With PBEsol, we obtain for chalcopyrite CdSnAs₂ ((110) plane strained biaxially by -1.5%) a lattice constant a of 6.102 Å, a unit-cell edge length c of 11.83 Å, a density of 5.747 g/cm3, a ⟨d_NN⟩ of 2.607 Å, a min. Cd–1NN distance of 2.613 Å and a largest Cd–ligand distance in the first coordination shell of 2.628 Å. Experiment gives unstrained CdSnAs2 (chalcopyrite, I-42d) a = 6.089, c = 11.925 Å (298 K) and a density of 5.72 g/cm³.
With SCAN, we obtain for hexagonal WC [P6̄m2] a V/N of 10 A^3/atom. In experiments on it, the volume is 10.38 Å³/atom (300 K, diffraction).
With HSE06, we obtain for Pb5 Sr1 Te6 [C2/m] a calculated bandgap energy of 1.6 eV.
Calculations on Ba2 Bi1 Nb1 O6 [C2/m] with r2SCAN yield a modulus of rigidity (Hill average) of 44.55 GPa, a Young's modulus (Voigt–Reuss–Hill average) of 120.3 GPa, a ν_H of 0.351, a polycrystalline longitudinal elastic wave velocity v_l of 5.231 km/s and a transverse elastic wave velocity in the polycrystal of 2.509 km/s.
Calculations on C₅H₆N₂O₄ [P1̄] ((010)-plane biaxial strain: +3%, cell clamped out of plane) with r²SCAN+D3(BJ) yield an E_strain of 1.279 meV per atom and an average in-plane stress (tensile positive) of 0.700 GPa.
With r2SCAN, we obtain for Cu5 Ta3 [P4/mmm] ((001)-plane biaxial strain: +2.4%, cell clamped out of plane) a DOS near E_F (about ±0.2 eV) of 0.879 states/eV per atom and an average in-plane stress (tensile positive) of 8.556 GPa.
With GW (G0W0@HSE06), we obtain for O7 Sb2 Zn2 [C2/m] (+2.4% strain along the [001] axis, no transverse cell relaxation) a calculated bandgap energy of 4.2 eV.
With LDA, we obtain for Na1 Sc1 Se2 [P3m1] (using the CuScSe₂ cell parameters) a calculated bandgap energy of 1.6 eV.
With B1WC, we obtain for Ag1 In1 Te2 [Pca2₁] a median energy of optical excitations of 3.715 eV.
Calculations on GaAl4As4Sb [I-4m2] with PET-OMat-S (machine-learned potential) yield a C44 of 46.15 GPa, a ν_H of 0.254, a H_V (empirical estimate) of 5.464 GPa, a polycrystalline longitudinal elastic wave velocity v_l of 5.236 km/s, a transverse elastic wave velocity in the polycrystal of 3.007 km/s and an elastic Debye temperature θ_D of 340.7 K.
With MS-PBEl, we obtain for Fe3 Sn1 [P6₃/mmc] (using the Fe₃Ga cell parameters) a net magnetic moment μ of 1.6 Bohr magnetons per atom. As measured, Fe3 Sn1 (P63/mmc) has a net moment of 1.7 μB/atom (at 2 K, by SQUID magnetometry, on a single crystal).
With HSEsol, we obtain for Al1 Ni1 Pt1 Ru1 [F4̄3m] a V/N of 13 A^3/atom.
With HSE06, we obtain for Ba2Mg2Sb2O [I4/mmm] a calculated E_g^dir of 0.643 eV.
With SCAN, we obtain for Co4 Cu1 Se8 [F4̄3m] a DOS near E_F (about ±0.4 eV) of 0.455 states/eV per atom.
Calculations on C6 N4 [P2₁/c] with rev-vdW-DF2 yield a calculated E_g^dir of 2.071 eV.
Calculations on Ca1 Ir2 Sn7 [I4/mmm] with PBEsol yield a calculated bandgap energy of 0.0 eV.